cubic zirconium dioxide (#225); PBEsol (remark: without LO-TO splitting); highest optical phonon frequency at Γ: 566 cm-1 [experiment: ZrO2 (monoclinic, P21/c): highest zone-centre phonon 757 cm⁻¹ (highest Raman-active mode, Raman spectroscopy)]
ordered In0.75Ga0.25P (#65); PET-MAD-S 1.6 (machine-learned potential) (remark: without LO-TO splitting); highest optical phonon frequency at Γ: 304 cm-1
MgTaInC (#187); SevenNet-l3i5 (machine-learned potential) (remark: without LO-TO splitting); highest optical phonon frequency at Γ: 566 cm-1
KPb2Br5 (#140); PET-OMat-S (machine-learned potential) (remark: without LO-TO splitting); highest optical phonon frequency at Γ: 143 cm-1
AgInW2O8 (silver indium tungstate) (#82); MACE-MPA-0 (machine-learned potential) (remark: without LO-TO splitting); highest optical phonon frequency at Γ: 842 cm-1
ZnTe (zinc telluride), +2% biaxial strain in the (001) plane; bond-order (force field) (remark: without LO-TO splitting); highest optical phonon frequency at Γ: 238 cm-1 [experiment: unstrained ZnTe (zinc blende, F-43m): highest zone-centre phonon 177 cm⁻¹ (single crystal, 300 K, off-resonance Raman)]
cuprite (copper(I) oxide); revPBE (remark: without LO-TO splitting); highest optical phonon frequency at Γ: 591 cm-1 [experiment: highest zone-centre phonon 605 cm⁻¹ (cuprite, single crystal, infrared reflectance with Kramers-Kronig transformation)]
Sb2TaNbS8, sheet, +1% biaxial strain in its plane; PET-OMAD-S (machine-learned potential) (remark: without LO-TO splitting); highest optical phonon frequency at Γ: 338 cm-1
B8 barium oxide, -1% biaxial strain in the (0001) plane; PBE (remark: without LO-TO splitting); highest optical phonon frequency at Γ: 419 cm-1 [experiment: unstrained BaO (Fm-3m): highest zone-centre phonon 146 cm⁻¹ (infrared TO mode)]
cubic rubidium zinc fluoride, +2% biaxial strain in the (110) plane; PBEsol (remark: without LO-TO splitting); highest optical phonon frequency at Γ: 371 cm-1
Ga2SeTe2, 2D sheet, on the lattice of Sb2SeTe2; PBE (remark: without LO-TO splitting); highest optical phonon frequency at Γ: 174 cm-1
Al3PAsSb (#156), +0.75% shear strain between [0001] and [11-20]; r2SCAN (remark: without LO-TO splitting); highest optical phonon frequency at Γ: 433 cm-1
Y2O3 (yttria) (#167), on the lattice of In2O3; PBEsol (remark: without LO-TO splitting); highest optical phonon frequency at Γ: 669 cm-1 [experiment: unstrained Y2O3 (Ia-3): highest zone-centre phonon 592 cm⁻¹ (powder, Raman)]
Au3Sn (#225); r2SCAN (remark: without LO-TO splitting); highest optical phonon frequency at Γ: 96 cm-1
Ru2IrNi (#156); PBE (remark: without LO-TO splitting); highest optical phonon frequency at Γ: 262 cm-1
AlSb (aluminum antimonide); MACE-MPA-0+D3(BJ) (machine-learned potential) (remark: without LO-TO splitting); highest optical phonon frequency at Γ: 291 cm-1 [experiment: highest zone-centre phonon 319 cm⁻¹ (infrared reststrahlen reflectivity)]